First-principles data

According to PBEsol, Ir2Cu2Ni (R-3m) has a V/N of 12.5 Å3/atom.
At the SevenNet-0+D3(BJ) (machine-learned potential) level, Ca2ZnH3O3F3 (Cm) shows a V/N of 13.1 Å3/atom.
According to WC, Sr4O2I3Br (Cm) has a V/N of 29.7 Å3/atom.
At the SevenNet-l3i5+D3(BJ) (machine-learned potential) level, AsPO2F6 (P-1) shows a V/N of 13.5 Å3/atom.
At the HSE06 level, Nb3Co2Cu (P-3m1) (+2% uniaxial strain along [11-20]) shows a V/N of 14.2 Å3/atom.
At the MACE-MPA-0 (machine-learned potential) level, Sr4Au4As3P (Imm2) (ε_biax = -1.5% in the (001) plane) shows a V/N of 25.9 Å3/atom.
According to HSE06, W2Mo3 (Fmmm) has a V/N of 15.6 Å3/atom.
According to PBEsol, CuRh2Zn (I-4m2) has a V/N of 13.0 Å3/atom.
In the lab, unstrained CaO (Fm-3m) shows a volume of 13.92 Å³/atom (298 K, diffraction). According to r2SCAN, rock-salt CaO (Fm-3m) (-0.8% uniaxial strain along [110]) has a V/N of 13.7 Å3/atom.
At the HSE06 level, Cd2Be4S3Se3 (P3m1) shows a V/N of 19.1 Å3/atom.
As measured, AgInTe2 (I-42d) has a volume of 33.02 Å³/atom (diffraction). At the r2SCAN level, silver indium telluride (AgInTe2) (C2) shows a V/N of 34.1 Å3/atom.
At the HSE06 level, In4P2AsSb (P3m1) shows a V/N of 28.6 Å3/atom.
According to PET-OMAD-S (machine-learned potential), ScZrRhCu (F-43m) (at 12 GPa) has a V/N of 15.5 Å3/atom.
According to PBEsol, WPd2 (Immm) (ε_biax = +1% in the (001) plane) has a V/N of 14.8 Å3/atom.
According to r2SCAN, TaWCu2 (Pm) has a V/N of 14.2 Å3/atom.
According to LDA, ScB3As4 (P-4m2) has a V/N of 15.8 Å3/atom.